K2PdO2 in Immm, (012) surface by r2SCAN+rVV10 → surface energy 0.82 J/m2
three-coordinate oxygen vacancy neighboring tin and titanium in the polar HfO2 polymorph at a relative chemical potential Δμ(O) of −4.5 eV by VASP (PBEsol, Makov-Payne) → depth of the first electron 2.58 eV, optical depth of the first electron 3.76 eV, binding energy 0.665 eV
hexagonal ErTa3S6 in P6_322 by HSE (remark: 4f levels left out) → calculated least direct gap 1.54 eV
monoclinic HgW2Te4 in Pm by vdW-DF3-opt2 → calculated band gap 0.00 eV
tetragonal K2HgO2 in I4/mmm by r2SCAN+rVV10 → density 5.00 g/cm³, energy above competing phases -220 meV/atom, cohesive energy 2.88 eV/atom
tetragonal SrRu2Si2 (001) in I4/mmm by r²SCAN → surface energy 1.11 J/m2
SiO2: α-quartz with 2 C, 1 N and 1 H added, and 2 Si removed, structure 83820c by our DFT code (PBEsol) → energy from the start 1.95 eV
cubic Pb2MgTeO6 in Fm-3m by r2SCAN+rVV10 → volume 12.6 Å³/atom; vs experiment: volume 12.72 Å³/atom (diffraction)